We ran GGA-PBEsol on hexagonal RbBrF2 (P6_3/mmc) (under biaxial strain of +2% in the (0001) plane) and found that its theoretical band gap is 2.9 eV. When InVO4 (P2/c) (on the lattice of InTaO4) is calculated with GGA-PBEsol, the theoretical band gap is 1.5 eV. When orthorhombic SnGeSSe (Pmn2_1) is calculated with r2SCAN+rVV10, the reciprocal of the direction-averaged inverse hole effective mass is 0.484 m_e. We ran r²SCAN on L11 PtCu (R-3m) (under biaxial strain of +4.5% in the (11-20) plane) and found that its density of states N(E) averaged over approximately EF ± 0.2 eV is 0.426 states/eV per atom, its mean carrier speed at the Fermi energy is 7.812 10⁵ m/s, its E(ε) − E(0) is 59.51 meV/atom and its average in-plane stress (tensile positive) is 14.51 GPa. We ran TM on hexagonal dimanganese nitride (P6_3/mmc) (P = 2 GPa) and found that its V/N is 9 Å^3/atom. We ran GGA-PBEsol on rhombohedral Pt2Al3 (R-3m) and found that its E_f is -0.6 eV per atom. In experiments on Pt2Al3 (P-3m1), the formation enthalpy is -475 kJ/mol (quoted from the de Boer and Pretorius compilations). When trigonal SiGe4C (P3m1) (+0.75% strain applied along the [1-100] axis) is calculated with GFN1-xTB (tight binding), the lowest q = 0 optical phonon frequency ν_opt (minus sign if imaginary) is 47.55 cm^-1. When orthorhombic ZrVNiSi3 (Amm2) is calculated with MS-B86bl, the density of states N(E) averaged over approximately EF ± 0.2 eV is 0.680 states/eV per atom. We ran r²SCAN on hexagonal Ti6AlSiC4 (P-6m2) and found that its electron-phonon resistivity at 300 K is 27 μΩ cm. When tetragonal Zr2Ti3WC6 (P4/mmm) is calculated with HSE, the theoretical band gap is 0.0 eV. When monoclinic Ca2La2O2S3 (C2/m) is calculated with MGGAC, the average electron effective mass is 0.95 m_e. When calcite-type magnesium carbonate (-4.5% strain along [1-100], no Poisson relaxation) is calculated with ωB97X, the theoretical lowest direct band-gap energy E_dir is 12.97 eV. We ran AM05 on trigonal RbLiGeF6 (P312) (+3.6% [0001]/[1-100] shear strain) and found that its theoretical lowest direct band-gap energy E_dir is 6.532 eV. We ran HSE06+D3(BJ) on Sc3HF2Br3I3 (Cm) and found that its theoretical band gap is 3.0 eV. We ran MACE-MPA-0 (machine-learned potential) on ThCr2Si2-type SrCo2Si2 (I4/mmm) (+1% biaxial strain in the (001) plane, other dimensions held) (remark: without LO-TO splitting) and found that its highest optical phonon frequency at Γ is 321 cm^-1. We ran MS-B86bl on triclinic Rb3Cr3Se2S4 (P1) and found that its maximum site-projected spin moment is 3.079 Bohr magnetons. We ran r2SCAN+SOC on tetragonal ZrRu2Zn (P4/mmm) and found that its V/N is 15 Å^3/atom. When LaHfCu2 (P4/mmm) is calculated with HISS (remark: without LO-TO splitting), the highest optical phonon frequency at Γ is 161 cm^-1. We ran HSE on tetragonal zinc gallium selenide (P-42m) and found that its E_f is -0.8 eV per atom. We ran GGA-PBEsol on LaAg (Pm-3m) (on the lattice of LaIn) and found that its λ is 0.704 and its mean free path of electrons at 300 K is 3.235 nm. We ran r²SCAN on PbSi2CGe2 (P3m1) (+2% biaxial strain in the (11-20) plane) (remark: without LO-TO splitting) and found that its highest optical phonon frequency at Γ is 710 cm^-1. We ran HSE on monoclinic Ba2Bi2O5 (P2_1/c) and found that its E_f is -1.9 eV per atom. When hexagonal LuHAt2 (P6_3/mmc) (P = 2 GPa) is calculated with HSE06+D3, the lowest q = 0 optical phonon frequency ν_opt (minus sign if imaginary) is 16.45 cm^-1. When tetragonal Li2BeZnSb2 (P-4m2) is calculated with SOGGA (remark: doubtful), the average electron effective mass is 0.29 m_e. We ran TPSSh on trigonal MgCd3Hg2Te6 (P3m1) (+1.2% strain applied along the [1-100] axis) and found that its theoretical lowest direct band-gap energy E_dir is 0.774 eV. When trigonal Nb4Ta3Mo2 (P-3m1) (same cell size and shape as Nb4W3Mo2) is calculated with PET-OMAD-S (machine-learned potential), the lowest q = 0 optical phonon frequency ν_opt (minus sign if imaginary) is 74.46 cm^-1. We ran MACE-MPA-0 (machine-learned potential) on triclinic InBiTa2O8 (P-1) and found that its lowest q = 0 optical phonon frequency ν_opt (minus sign if imaginary) is 50.24 cm^-1. When trigonal Sn2Ge3C (P3m1) (under biaxial strain of +1.2% in the (10-10) plane) is calculated with HISS, the theoretical band gap is 0.0 eV. We ran r²SCAN on orthorhombic Fe5Ga (Cmmm) (under biaxial strain of +1.6% in the (001) plane) and found that its lowest q = 0 optical phonon frequency ν_opt (minus sign if imaginary) is 92.50 cm^-1. When Lu4S4TeSe (C2/m) is calculated with MACE-MPA-0+D3(BJ) (machine-learned potential), the B0 is 48 GPa. When monoclinic HfPtHg (P2_1/m) is calculated with r²SCAN, the V/N is 19 Å^3/atom. We ran vdW-DF3-opt1 on 1T-titanium disulfide (-1% strain applied along the [11-20] axis) and found that its density of states N(E) averaged over approximately EF ± 0.2 eV is 0.196 states/eV per atom, its mean carrier speed at the Fermi energy is 3.199 10⁵ m/s, its E(ε) − E(0) is 0.780 meV/atom and its σ_uniaxial (tensile > 0) is -1.378 GPa.